First-principles data

crystal & space group & system & functional & result & experimental value \\
\hline
tetragonal InP & P4$_{2}$/mnm, tetragonal & - & r2SCAN+rVV10 & formation energy per atom -0.3 eV per atom & InP (F-43m): formation enthalpy -70.2 kJ/mol (give or take 0.023, from red phosphorus, at 298 K, by solution calorimetry in liquid tin) \\
monoclinic Ti$_{8}$ScN$_{11}$ & C2/m, monoclinic & - & r2SCAN & cohesive energy (E$_{coh}$) 6.44 eV per atom; N(E$_{F}$) 0.205 per eV per atom & - \\
Co8Ir15Zn9 & P-6m2 & - & r2SCAN & shear modulus of elasticity 117 GPa; Young's modulus E 304 GPa & - \\
cubic BiP$_{7}$ & P2$_{1}$3, cubic & - & HSE06 & formation energy per atom 0.0 eV per atom & - \\
witherite (BaCO3) & Pnma & - & r2SCAN & formation energy per atom -2.5 eV per atom & formation enthalpy -1216 kJ/mol (298 K) \\
trigonal Al$_{12}$Pd$_{7}$ & P3m1, trigonal & - & r2SCAN & theoretical density 5.68 g/cc; ΔE vs. competing phases 45 meV/atom; cohesive energy (E$_{coh}$) 4.48 eV per atom; N(E$_{F}$) 0.27 per eV per atom & - \\
RbInO2 & R-3m & - & r2SCAN & shear modulus of elasticity 51 GPa; Young's modulus E 131 GPa & - \\
trigonal Ga$_{2}$Ni$_{2}$Ge & P$\bar{3}$m1, trigonal & (11$\bar{2}$0) facet & RPBE & C adsorption energy (RPBE) 3.76 eV; RPBE adsorption energy of CH$_{3}$ 1.03 eV; E$_{ads}$(C) − E$_{ads}$(CH$_{3}$) (RPBE) 2.73 eV & - \\
CuAlSiTe4 & I-4 & - & r2SCAN+rVV10 & shear modulus of elasticity 25 GPa; Young's modulus E 63 GPa & - \\
cubic Rh$_{2}$As & Fm$\bar{3}$m, cubic & - & r2SCAN+rVV10 & volume 15 Å^3/atom & - \\
BiScS3 & R-3 & - & HSE06+D3 & formation energy per atom -1.3 eV per atom & - \\
cubic IrNi$_{3}$O$_{4}$ & Pm$\bar{3}$m, cubic & - & r2SCAN & net magnetization 0.0 Bohr magnetons per atom & - \\